Q: What does MACE-MPA-0 (machine-learned potential) give for orthorhombic CoPtGeSi in Pmn21, orthorhombic?
A: The volume per atom is 14.3 Å³ per atom.

Q: What does GGA-PBEsol give for orthorhombic Zr3SiO8 in Amm2, orthorhombic?
A: The volume per atom is 10.7 Å³ per atom.

Q: What does r²SCAN give for SrCaPbTiO6 in I-4 (-0.75% biaxial strain in the (001) plane)?
A: The volume per atom is 12.7 Å³ per atom.

Q: What does PET-OMAD-S (machine-learned potential) give for trigonal ordered Sn0.5Ge0.25Si0.25 in P3m1, trigonal?
A: The volume per atom is 27.7 Å³ per atom.

Task: estimate the GGA-PBE result for orthorhombic Sc2InAlN4 in Cmmm, orthorhombic (uniaxially strained by +2% along [100]).
Answer: volume per atom 11.3 Å³ per atom

Task: estimate the PET-OMat-S (machine-learned potential) result for monoclinic PtNiGeSi in Pm, monoclinic (+1.5% isotropic strain within the (001) plane).
Answer: volume per atom 14.7 Å³ per atom

When Si (Fd-3m) is measured, the volume is 20.02 Å³/atom (diffraction).
Task: estimate the revPBE result for hexagonal diamond Si in P63/mmc.
Answer: volume per atom 20.7 Å³ per atom

Task: estimate the r²SCAN result for rhombohedral V5CN4 in R-3m, rhombohedral (pressure: 6 GPa).
Answer: volume per atom 8.5 Å³ per atom

In the lab, unstrained ScAlO3 (Pnma) shows a volume of 9.30 Å³/atom (283 K, diffraction).
Q: What does rigid-ion Morse (force field) give for rhombohedral ScAlO3 (scandium aluminate) in R3c, rhombohedral (+0.8% isotropic strain within the (0001) plane)?
A: The volume per atom is 10.1 Å³ per atom.

Task: estimate the MACE-MPA-0+D3(BJ) (machine-learned potential) result for orthorhombic ordered W0.75Mo0.25Se2 in Imm2, orthorhombic.
Answer: volume per atom 20.6 Å³ per atom

Q: What does GFN1-xTB (tight binding) give for In2GaAl3P6 in Cm (-2% uniaxial strain along [010])?
A: The volume per atom is 22.9 Å³ per atom.

Q: What does PET-OMat-S (machine-learned potential) give for cubic Nb2C (diniobium carbide) in Fd-3m, cubic?
A: The volume per atom is 14.4 Å³ per atom.

Experiment gives PtMn (P4/mmm) at ambient pressure a volume of 14.66 Å³/atom (diffraction).
Task: estimate the MACE-MPA-0 (machine-learned potential) result for CuAu-I-type PtMn (under a pressure of 10 GPa, starting symmetry P4/mmm).
Answer: volume per atom 14.5 Å³ per atom

Task: estimate the LDA result for trigonal AlGa2N3 in P-3m1, trigonal.
Answer: volume per atom 8.8 Å³ per atom

Q: What does PET-OMat-S (machine-learned potential) give for monoclinic Co2Ni3CuAl6 in Cm, monoclinic (uniaxially strained by -4.5% along [001])?
A: The volume per atom is 11.9 Å³ per atom.

Task: estimate the GGA-PBEsol result for hexagonal Li6CoPb2 in P-62m, hexagonal.
Answer: volume per atom 18.0 Å³ per atom